{"formula": "CuAl3PN5", "sg": "I-42m", "xc": "DD-r2SCANH with spin-orbit coupling", "theoretical band gap [eV]": 3.4}
{"formula": "Ag2HfTeO6", "sg": "P-31c", "xc": "HSE06", "theoretical band gap [eV]": 2.5}
{"formula": "GaCuSrBaO3Se", "sg": "P4/nmm, no. 129", "xc": "HSE06", "theoretical band gap [eV]": 1.4}
{"formula": "Al2CdP4H4", "sg": "I-4, no. 82", "xc": "HSEsol", "theoretical band gap [eV]": 3.2}
{"formula": "Ca3Y3ScAl6Sn3O24", "sg": "R-3c", "xc": "HSE06", "theoretical band gap [eV]": 4.9}
{"formula": "ordered In2Te0.5Se2.5", "sg": "Imma, no. 74", "xc": "HSE06", "theoretical band gap [eV]": 0.2}
{"formula": "α-FeP4", "sg": "P2_1/c, no. 14", "xc": "HSE06", "theoretical band gap [eV]": 2.0, "lab value": "band gap 0.32 eV (monoclinic, 300 K, thermal gap, twice the resistivity activation energy, resistivity vs temperature)"}
{"formula": "Mg2SnSe4", "sg": "Fd-3m", "xc": "r2SCAN+rVV10", "theoretical band gap [eV]": 0.0}
{"formula": "Pt4BaP6", "sg": "R-3, no. 148", "xc": "HSE06", "theoretical band gap [eV]": 1.3}
{"formula": "PtNi3O8", "sg": "P4_332, no. 212", "xc": "r2SCAN+U", "theoretical band gap [eV]": 1.3}
{"formula": "ordered Mg0.25Zn0.75O", "sg": "Pm-3m, no. 221", "xc": "HSE06", "theoretical band gap [eV]": 3.0, "lab value": "Mg0.25Zn0.75O (alloy, P63mc): band gap 3.83 eV (film, optical absorption)"}
{"formula": "Co5Au2Ga2", "sg": "I4/mmm", "xc": "r2SCAN", "theoretical band gap [eV]": 0.0}
{"formula": "AlMgBaLiGeN4", "sg": "I-4, no. 82", "xc": "DD-r2SCANH with spin-orbit coupling", "theoretical band gap [eV]": 4.2}
{"formula": "BiAsS3", "sg": "Pnma", "xc": "HSE06", "theoretical band gap [eV]": 1.2}
{"formula": "Ga2CaTe4", "sg": "R-3m, no. 166", "xc": "HSE06+D3", "theoretical band gap [eV]": 0.3}
{"formula": "ReSrO4", "sg": "Cmcm, no. 63", "xc": "r2SCAN", "theoretical band gap [eV]": 0.0}
{"formula": "Bi3Ba7KTe3", "sg": "R3, no. 146", "xc": "HSE06", "theoretical band gap [eV]": 1.6}
{"formula": "Mg7PuB16", "sg": "P6/mmm, no. 191", "xc": "r2SCAN", "theoretical band gap [eV]": 0.0}
{"formula": "Ga2SiTe", "sg": "P-4m2, no. 115", "xc": "HSE06", "theoretical band gap [eV]": 0.8}
{"formula": "IrTaSi", "sg": "F-43m, no. 216", "xc": "r2SCANh", "theoretical band gap [eV]": 1.5}
{"formula": "TaAcO4", "sg": "C2/c, no. 15", "xc": "HSE06", "theoretical band gap [eV]": 5.8}
{"formula": "Al3BC", "sg": "Pnma, no. 62", "xc": "GW (G₀W₀@r2SCAN)", "theoretical band gap [eV]": 1.1}
{"formula": "CaY4Sb4Te", "sg": "I4/mmm", "xc": "PBEsol", "theoretical band gap [eV]": 0.0}
{"formula": "Li2SrB13", "sg": "Cmmm", "xc": "HSE06", "theoretical band gap [eV]": 0.9}
{"formula": "Ta2SrO6", "sg": "P-31m, no. 162", "xc": "HSE06", "theoretical band gap [eV]": 6.1, "lab value": "Ta2SrO6 (phase not stated): band gap 4.4 eV (powder)"}
{"formula": "Mg45ScY12", "sg": "R3m, no. 160", "xc": "r2SCAN", "theoretical band gap [eV]": 0.0}
{"formula": "BaHgS2", "sg": "Pmc21", "xc": "DD-r2SCANH with spin-orbit coupling", "theoretical band gap [eV]": 2.3}
{"formula": "La4BaAs2Se2S", "sg": "I4/mmm, no. 139", "xc": "r2SCAN+rVV10", "theoretical band gap [eV]": 0.0}
{"formula": "Hf3Te2", "sg": "I4/mmm, no. 139", "xc": "optB86b-vdW", "theoretical band gap [eV]": 0.0}
{"formula": "V3LaO9", "sg": "P2_1/m, no. 11", "xc": "G0W0 with spin-orbit coupling", "theoretical band gap [eV]": 4.7}
{"formula": "ordered Mg0.75Hg0.25Se", "sg": "P-43m, no. 215", "xc": "DD-r2SCANH with spin-orbit coupling", "theoretical band gap [eV]": 2.8}
{"formula": "SbAsOSeS", "sg": "P21/c", "xc": "r2SCAN+D4", "theoretical band gap [eV]": 1.6}